[HISS] CaC₂N₂S₂ (space group P1̄), In_Ca, 1 of 6 replaced (remark: doubtful: the cell isn't fully relaxed): calculated widest gap near the Fermi level = 2.304 eV, calculated gap between filled and empty levels = 1.021 eV, net spin moment of the cell = 1 μB, largest spin moment on one atom = 0.376 μB
[HSE06] Pb4Cd2SnTe7 (space group Cm), Ag substituting for Pb (site 2 of 4), 1 in 12: calculated widest gap near the Fermi level = 0.564 eV, calculated gap between filled and empty levels = 0.000 eV
[r2SCANh] MgBi2O6 (space group P42/mnm): calculated widest gap near the Fermi level = 0.842 eV, calculated gap between filled and empty levels = 0.842 eV; vs experiment: optical gap 1.8 eV (diffuse reflectance)
[HSE06] SrAsH (space group P2₁/m), Si_As, 1 of 16 replaced (remark: doubtful): calculated widest gap near the Fermi level = 0.553 eV
[LDA+U] β-V2O5 (space group P21/m): calculated widest gap near the Fermi level = 1.782 eV, calculated gap between filled and empty levels = 1.782 eV; vs experiment: V2O5 (Pmmn): optical gap 2.31 eV (powder, diffuse reflectance)
[rSCAN] zinc-blende BeS, Sn_S, 1 of 16 replaced: calculated widest gap near the Fermi level = 1.510 eV, calculated gap between filled and empty levels = 0.000 eV; vs experiment: undoped BeS (F-43m): band gap 5.5 eV
[HSE06] In₂Al₅As₅Sb₂ (space group Cm), Pb_In (site 2 of 2), 1 of 6 replaced (remark: doubtful): calculated widest gap near the Fermi level = 0.390 eV, net spin moment of the cell = 0.500 μB, largest spin moment on one atom = 0.098 μB
[HSE06] CrAuSe₄ (space group P2/m): calculated widest gap near the Fermi level = 0.576 eV, calculated gap between filled and empty levels = 0.576 eV, largest spin moment on one atom = 3.121 μB
[HSEsol] RaPo (space group Fm3̄m), Pb_Ra, 1 of 16 replaced: calculated widest gap near the Fermi level = 2.253 eV, calculated gap between filled and empty levels = 2.253 eV
[r2SCAN] MnNiF₆ (space group R3̄): calculated widest gap near the Fermi level = 1.886 eV, calculated gap between filled and empty levels = 1.886 eV
[PBEsol] ordered YSc₁.₅Al₀.₅N₃ (space group Pm), neutral Al_Y (site 2 of 2), supercell of 24 atoms: calculated widest gap near the Fermi level = 0.568 eV, calculated gap between filled and empty levels = 0.568 eV
[r2SCAN0] scheelite-type BaWO₄ (space group I4₁/a), Ge_W, 1 of 4 replaced: calculated widest gap near the Fermi level = 3.476 eV, calculated gap between filled and empty levels = 3.155 eV, net spin moment of the cell = 2 μB, largest spin moment on one atom = 0.701 μB
[HSE06] cubic Mg₂Ge, Au_Mg, 1 of 16 replaced: calculated widest gap near the Fermi level = 0.228 eV, calculated gap between filled and empty levels = 0.000 eV; vs experiment: undoped Mg2Ge (antifluorite, Fm-3m): band gap 0.54 eV (298 K, indirect)
[evGW0@PBEsol] MgAl₂O₄ (space group Cmcm): calculated widest gap near the Fermi level = 8.229 eV, calculated gap between filled and empty levels = 8.229 eV
[PBE0] Ba₆Ni₅O₁₅ (space group R32), Au_Ni (site 2 of 3), 1 of 5 replaced (remark: doubtful): calculated widest gap near the Fermi level = 2.399 eV
[HSE06] Ti3SnO8 (space group P2), S substituting for O (site 2 of 4), 1 in 16: calculated widest gap near the Fermi level = 2.752 eV, calculated gap between filled and empty levels = 2.752 eV
[DD-r2SCANH] HfTi2GeO8 (space group Pmm2): calculated widest gap near the Fermi level = 4.131 eV, calculated gap between filled and empty levels = 4.131 eV
[sX-LDA] Zr₃GeO₈ (space group I4̄2m), Li_Zr (8-fold site), 1 of 6 replaced: calculated widest gap near the Fermi level = 2.704 eV, calculated gap between filled and empty levels = 0.112 eV, net spin moment of the cell = 3 μB, largest spin moment on one atom = 0.758 μB
[HSE06] CaGa₄O₇ (space group C2/c), Rh_Ga (site 2 of 2), 1 of 8 replaced (remark: doubtful): calculated widest gap near the Fermi level = 2.463 eV
[B3PW91] NiB2O4 (space group C2/c), Br substituting for O (site 1 of 2), 3.12% Br (remark: not the ground state): calculated widest gap near the Fermi level = 1.954 eV, calculated gap between filled and empty levels = 0.872 eV, net spin moment of the cell = 15 μB, largest spin moment on one atom = 1.727 μB
[r2SCAN] tetragonal PbTiO₃, Ge_Pb, 1 of 8 replaced: calculated widest gap near the Fermi level = 1.900 eV, calculated gap between filled and empty levels = 1.900 eV
[HSE06] AgTlI₂ (space group I4/mcm), neutral Liᵢ, supercell of 32 atoms: calculated widest gap near the Fermi level = 2.242 eV, calculated gap between filled and empty levels = 0.000 eV
[rVV10] α-quartz GeO2 (space group P3121): calculated widest gap near the Fermi level = 3.381 eV, calculated gap between filled and empty levels = 3.381 eV; vs experiment: band gap 6.6 eV (hexagonal, quartz type)
[PBEsol] 6H-SiC (space group P63mc), Fe substituting for Si (site 3 of 3), 1 in 24 (remark: doubtful): calculated widest gap near the Fermi level = 0.625 eV; vs experiment: undoped SiC (α (mainly 6H), P63mc): band gap 2.86 eV (298 K)